PET-OMat-S (machine-learned potential) run on Sc2AsSe in P6_3/mmc, #194 (remark: without LO-TO splitting) finished: top optical phonon = 264 cm-1
HISS run on ordered KLi2P0.5Sb0.5 in Pmm2, #25 (remark: without LO-TO splitting) finished: top optical phonon = 462 cm-1
SevenNet-l3i5 (machine-learned potential) run on RbBrF2 in R-3m, -2.25% biaxial strain in the (0001) plane (remark: without LO-TO splitting) finished: top optical phonon = 373 cm-1
HSE06 hybrid DFT run on ordered MgSe0.125S0.125Te0.75 in Pm, #6, uniaxial strain ε = -2% along [010] (remark: without LO-TO splitting) finished: top optical phonon = 315 cm-1
PET-OMat-S (machine-learned potential) run on Pd2GaSi in P4/mmm (remark: without LO-TO splitting) finished: top optical phonon = 250 cm-1
DFT (PBEsol) run on NaBaAs in P4/nmm, #129 (remark: without LO-TO splitting) finished: top optical phonon = 194 cm-1
r2SCAN meta-GGA run on K2PCl5 in I4mm, #107 (remark: without LO-TO splitting) finished: top optical phonon = 490 cm-1
MACE-MPA-0 (machine-learned potential) run on Sc2PbSb in R-3m, #166 (remark: without LO-TO splitting) finished: top optical phonon = 196 cm-1
PET-OMAD-S (machine-learned potential) run on KRhSe2 in R3m, #160, biaxially strained by +1.5% in the (0001) plane (remark: without LO-TO splitting) finished: top optical phonon = 228 cm-1
r2SCAN meta-GGA run on Al3PSb2 in I-4m2, -1% biaxial strain in the (110) plane (remark: without LO-TO splitting) finished: top optical phonon = 391 cm-1
DFT (PBEsol) run on layered perovskite Sr2VO4, biaxially strained by +0.8% in the (100) plane (remark: without LO-TO splitting) finished: top optical phonon = 583 cm-1; vs experimental value: unstrained Sr2VO4 (tetragonal K2NiF4-type, I4/mmm): highest zone-centre phonon = 612 cm⁻¹ (ceramic, 13 K, infrared reflectivity)
SevenNet-l3i5 (machine-learned potential) run on Ba2Sc2O5 in C2/m, #12 (remark: without LO-TO splitting) finished: top optical phonon = 591 cm-1